Computed values

Mg₂Cd₂HgTe₅ (magnesium cadmium mercury telluride) in No. 160 (-3.6% equibiaxial strain in (0001)) was studied in PET-OMat-S (machine-learned potential) (remark: without LO-TO splitting), where its highest phonon wavenumber at q = 0 (without LO–TO splitting) equals 275 cm⁻¹.
BaLaPd₂P₂ (barium lanthanum palladium phosphide) in No. 164 was studied in optB86b-vdW, where its average volume per atom equals 22.4 Å3/atom.
the W-Ru compound W₄Ru in No. 139 was studied in MACE-MPA-0 (machine-learned potential), where its E_f equals 0.14 eV atom⁻¹.
MoCdInF₆ (molybdenum cadmium indium fluoride) in No. 149 was studied in PET-OMat-S (machine-learned potential), where its bulk modulus B_0 equals 28 GPa.
Within PBEsol, ZnAg3 in Pm-3m is found to have a lowest Γ-point phonon frequency excluding acoustic modes (imaginary reported as negative) of 105.5 cm⁻¹.
Within PBEsol, Br₂CdF₂Rb₂ in No. 139 (remark: doubtful) is found to have an orientationally averaged effective hole mass (harmonic average) of 2.082 m0.
Within PBEsol, AlC₂CsO₃S₃ in No. 1 is found to have a m_e* of 1.99 m0.
Within rev-vdW-DF2, ordered Mg₀.₂Cd₀.₈S in No. 160 is found to have a m_e* of 0.14 m0.
the Mn-Al-Sn compound MnAlSn in No. 107 was studied in RPA@PBEsol (remark: doubtful: it includes the strain energy of another functional's geometry), where its E_f equals 0.00 eV atom⁻¹.
Within PBEsol, Ga₅AlN₆ (gallium aluminum nitride) in No. 157 is found to have an average volume per atom of 11.2 Å3/atom.
Within r2SCAN+SOC, Zr3HfAl8 in P3m1 is found to have a density of states N(E) averaged over approximately E_F ± 0.4 eV of 0.335 states/eV per atom.
Within vdW-DF3-opt1, Ca₂IrGaN (calcium iridium gallium nitride) in No. 123 is found to have a density of states N(E) averaged over approximately E_F ± 0.2 eV of 0.497 states/eV per atom.
Within r2SCAN, As₄BaCr₂Cu₂Sr in No. 21 is found to have a mean separation ⟨d⟩ between strontium and its 20 closest neighbors of 3.695 Å.
Within PBEsol, Cs₂PbCl₆ (cesium lead chloride) in No. 164 is found to have an E_f of -1.40 eV atom⁻¹.
Within HISS, ScPd2Ag in P4/mmm is found to have a density of states N(E) averaged over approximately E_F ± 0.2 eV of 0.200 states/eV per atom and an avg. Fermi velocity v_F of 4.201 10⁵ m/s.
the Ba-Sn compound BaSn₂ in No. 62 was studied in r2SCAN, where its average volume per atom equals 37.3 Å3/atom. Experiment gives BaSn2 (P-3m1) a volume of 34.65 Å³/atom (293 K, diffraction).
Within optB88-vdW, VMnAs (vanadium manganese arsenide) in No. 129 is found to have a net spin moment of 0.00 μB per atom.
Within PBEsol, the Sr-Ag-Sn compound SrAg₂Sn₃ in No. 191 is found to have a bulk modulus B_0 of 56 GPa.
Within WC, Cl₆SiTl₂ in No. 225 is found to have a bulk modulus B_0 of 21 GPa.
CsNaMg₂P₂ (cesium sodium magnesium phosphide) in No. 99 was studied in PBEsol, where its bulk modulus B_0 equals 24 GPa.
the Ir-Rh-Cd-Pb compound IrRhCdPb in No. 216 (using the IrRhCdGa cell parameters) was studied in LDA+SOC (remark: without LO-TO splitting), where its highest phonon wavenumber at q = 0 (without LO–TO splitting) equals 228 cm⁻¹.
GaB₂ (gallium boride) in No. 191 was studied in PBEsol (remark: without LO-TO splitting), where its highest phonon wavenumber at q = 0 (without LO–TO splitting) equals 898 cm⁻¹.
the Y-Zr-Sc-Sn compound Y₂ZrScSn₄ in No. 8 was studied in MS-B86bl, where its average volume per atom equals 25.4 Å3/atom.
GaO₃Sb in No. 160 was studied in LMBJ, where its m_e* equals 0.58 m0.